[PBE+D4] Ga2AlAs3 (space group #44), +3% [010] uniaxial strain: volume per atom = 23.1 Å³/atom
[PET-OMAD-S (machine-learned potential)] CuPt-ordered GaAlAs2: volume per atom = 23.3 Å³/atom
[PET-MAD-S 1.6 (machine-learned potential)] Ag2CaNI (space group #123): volume per atom = 20.4 Å³/atom
[revPBE] VNbC2 (space group #187): volume per atom = 10.3 Å³/atom
[DFT-PBEsol] TaNbZr2Si4 (space group #47), at a pressure of 2.5 GPa: volume per atom = 16.1 Å³/atom
[PET-OMAD-S (machine-learned potential)] PbSi5Ge6 (space group Pmm2): volume per atom = 22.6 Å³/atom
[PET-OMat-S (machine-learned potential)] NiZnGa2 (space group #164): volume per atom = 16.6 Å³/atom
[rVV10] trigonal selenium, -2.25% [11-20] uniaxial strain: volume per atom = 26.4 Å³/atom; vs experiment: unstrained Se (P3121): volume 26.10 Å³/atom (diffraction)
[PET-OMat-S (machine-learned potential)] B20 manganese monosilicide, (111) in-plane biaxial strain of +2%: volume per atom = 11.9 Å³/atom; vs experiment: unstrained MnSi (P213): volume 11.82 Å³/atom (diffraction)
[MACE-MPA-0 (machine-learned potential)] MnVSi2 (space group #4): volume per atom = 12.5 Å³/atom
[PBE+D3(BJ)] BeTe (space group Fm-3m): volume per atom = 18.4 Å³/atom
[DFT-PBE] CrN (space group I4/mmm), at 5 GPa: volume per atom = 8.7 Å³/atom; vs experiment: CrN (Fm-3m) at ambient pressure: volume 8.92 Å³/atom (diffraction)
[DFT-PBEsol] Sc4AlInN6 (space group #12): volume per atom = 11.0 Å³/atom
[PBE+D3(BJ)] VNbS2Se2 (space group #187), at a pressure of 1.5 GPa: volume per atom = 18.4 Å³/atom
[PET-MAD-S 1.6+D3(BJ) (machine-learned potential)] tantalum dioxychloride (TaO2Cl) (space group #131), at a pressure of 4.5 GPa: volume per atom = 18.0 Å³/atom
[rev-vdW-DF2] SbTaSe4 (space group P-6m2), -2% biaxial strain in the (0001) plane: volume per atom = 24.0 Å³/atom
[RPBE] KMgBi (space group #129): volume per atom = 36.4 Å³/atom
[DFT-PBEsol] Ni6BSi2 (space group #189), +0.8% [0001] uniaxial strain: volume per atom = 10.0 Å³/atom; vs experiment: unstrained Ni6BSi2 (P-62m): volume 10.38 Å³/atom (diffraction)
[PET-OMAD-S (machine-learned potential)] TiHfCN (space group #166), -1% [11-20] uniaxial strain: volume per atom = 10.7 Å³/atom
[PET-OMat-S (machine-learned potential)] V2Nb3Ta2C7 (space group R3m), -3% uniaxial strain along [0001]: volume per atom = 10.6 Å³/atom
[PET-OMat-S (machine-learned potential)] Ge7Si9 (space group #6), (010) in-plane biaxial strain of +2.4%: volume per atom = 22.6 Å³/atom
[DFT-PBEsol] RbYS2 (space group #166), (11-20) in-plane biaxial strain of +1%: volume per atom = 26.9 Å³/atom; vs experiment: unstrained RbYS2 (R-3m): volume 26.95 Å³/atom (302 K, diffraction)
[DFT-PBE] zinc-blende aluminum arsenide, (111) in-plane biaxial strain of +2%: volume per atom = 24.2 Å³/atom; vs experiment: unstrained AlAs (F-43m): volume 22.67 Å³/atom (diffraction)
[PET-MAD-S 1.6 (machine-learned potential)] Ta2Nb3C2N3 (space group #38), (001) in-plane biaxial strain of -1%: volume per atom = 11.0 Å³/atom
[DFT-PBEsol] beta-silicon nitride, -2.4% [1-100] uniaxial strain: volume per atom = 10.4 Å³/atom; vs experiment: unstrained Si3N4 (P63/m): volume 10.39 Å³/atom (200 K, diffraction)
[PBE+D3(BJ)] Al4Te2SeS (space group P3m1): volume per atom = 26.5 Å³/atom
[SevenNet-0 (machine-learned potential)] PdNi (space group #166), (0001) in-plane biaxial strain of +0.75%: volume per atom = 13.6 Å³/atom
[DFT-PBE] TiSiC2 (space group P63mc), at 12 GPa: volume per atom = 11.1 Å³/atom
[AM05] theta-tantalum mononitride (space group #187): volume per atom = 10.6 Å³/atom; vs experiment: volume 10.78 Å³/atom (diffraction)
[DFT-PBEsol] InPN2 (space group #156): volume per atom = 14.4 Å³/atom
[rigid-ion Morse (force field)] Ba2Zn3O5 (space group #71), at a pressure of 4 GPa: volume per atom = 13.5 Å³/atom
[RPBE] B3NPAs (space group #156): volume per atom = 10.9 Å³/atom